Simulation summary

In experiments on ZrO2 (monoclinic, P21/c), the smallest direct gap is 5.3 eV (electron energy loss spectroscopy). At the HSE06 level, zirconium dioxide (space group No. 143) shows a calculated least direct gap of 4.83 eV.
At the r²SCAN+rVV10 level, monoclinic BiCo₂Ir (space group P2₁/m, No. 11) (no spin) shows an energy of formation of 0.48 eV per atom.
According to r²SCAN+rVV10, Sr3PtTe4 (space group C2/m) has an energy of formation of -1.58 eV per atom.
According to r²SCAN+rVV10, Hg2Zn3Te5 (space group P-6m2) has an energy of formation of -0.18 eV per atom.
At the r2SCAN level, NbMn3Al8 (space group Pmmm) shows a shear modulus of 68 GPa and a Young's modulus of 167 GPa.
At the r2SCAN level, HfZr$_2$O$_6$ (hafnium zirconium oxide) (space group No. 14) shows a calculated band gap of 4.26 eV.
At the r2SCAN level, Mn4AsPo3 (space group P-6m2) shows a density of 7.89 g/cm³, an energy above competing phases of 86 meV/atom, a cohesive energy of 3.03 eV/atom and a states at Fermi level of 0.37 per eV per atom.
At the r²SCAN+rVV10 level, Cu$_2$NiWS$_5$ (copper nickel tungsten sulfide) (space group No. 121) shows a volume of 20.0 Å³ per atom.
At the r2SCAN level, intermetallic TiNbVIn (space group No. 123) shows a density of 7.24 g/cm³, an energy above competing phases of 43 meV/atom, a cohesive energy of 4.68 eV/atom and a states at Fermi level of 0.78 per eV per atom.
At the r²SCAN+rVV10 level, ErYO2(SeO4) (space group I41cd) (remark: 4f moments left out) shows a net moment of 0.00 μB per atom.
According to r2SCAN, MgScTi$_3$V$_3$N$_8$ (space group No. 8) has a density of 5.20 g/cm³, an energy above competing phases of 31 meV/atom, a cohesive energy of 6.14 eV/atom and a states at Fermi level of 0.15 per eV per atom.
At the r²SCAN+U+rVV10 level, LaFeSnO$_5$ (lanthanum iron tin oxide) (space group No. 4) shows a calculated band gap of 2.73 eV.
At the diffusion Monte Carlo on cohesion (with LDA's fixed nodes) level, B3N3I2 (space group C2) shows a cohesive energy by diffusion Monte Carlo of 5.45 eV per atom.
At the HSE06 fit to orders level, Fe3RhO6 (space group Ia-3) (transition: Néel) shows a Curie-Weiss temperature by the fit to orders in HSE06 of -526 K.
According to r²SCAN+rVV10, MnPt$_2$AsF$_3$ (space group No. 74) has a density of 8.95 g/cm³, an energy above competing phases of 96 meV/atom, a cohesive energy of 4.74 eV/atom and a states at Fermi level of 0.35 per eV per atom.
According to r2SCAN, Na3TbHfO5 (space group P-1) has a volume of 13.0 Å³ per atom.